Computed values

r2SCAN meta-GGA predicts that CsNb3O6 (P-62m) has a volume per atom of 17.2 Å^3/atom. r2SCAN+U+rVV10 gives titania (C2/m) (spin-unpolarized) a volume per atom of 10.9 Å^3/atom. In experiments on TiO2 (P42/mnm), the volume is 10.39 Å³/atom (300 K, diffraction). r2SCAN+U gives Fe3Ni3O8 (R-3m) a volume per atom of 10.2 Å^3/atom. r2SCAN+U gives Tl2NiCoCl6 (P4/mmm) a volume per atom of 23.1 Å^3/atom. r2SCAN+U predicts that elpasolite F6KRb2V has a volume per atom of 17.5 Å^3/atom. Experimentally, it has a volume of 17.36 Å³/atom (diffraction). r2SCAN meta-GGA predicts that Li3Tl (Pm-3m) has a volume per atom of 19.0 Å^3/atom. Experimentally, Li3Tl (Fm-3m) has a volume of 18.55 Å³/atom (diffraction). r2SCANh gives BH6InK2 (P21/c) a volume per atom of 16.8 Å^3/atom. rev-vdW-DF2 predicts that Br6PtSn (R3) has a volume per atom of 31.0 Å^3/atom. r2SCAN meta-GGA predicts that G-lanthanum disilicate (P21/c) has a volume per atom of 14.3 Å^3/atom. In experiments on La2Si2O7 (P-1), the volume is 13.17 Å³/atom (diffraction). r2SCAN+rVV10 predicts that GdH6N3 (P6322) has a volume per atom of 9.3 Å^3/atom. DFT (PBE) predicts that Cl6LuNaSr (R3) has a volume per atom of 31.1 Å^3/atom. r2SCAN+U predicts that CrF6Ti (P4/mmm) has a volume per atom of 14.6 Å^3/atom. r2SCAN meta-GGA predicts that B5TaZr (C2/m) has a volume per atom of 9.3 Å^3/atom. r2SCAN meta-GGA gives Ti2NbRu (Fm-3m) a volume per atom of 15.6 Å^3/atom. r2SCAN+rVV10 gives Cs2O3Pb2 (R-3m) a volume per atom of 26.4 Å^3/atom. DFT (PBE) predicts that 1T-titanium ditelluride (P-3m1) has a volume per atom of 28.6 Å^3/atom. Experiment gives it a volume of 26.76 Å³/atom (diffraction).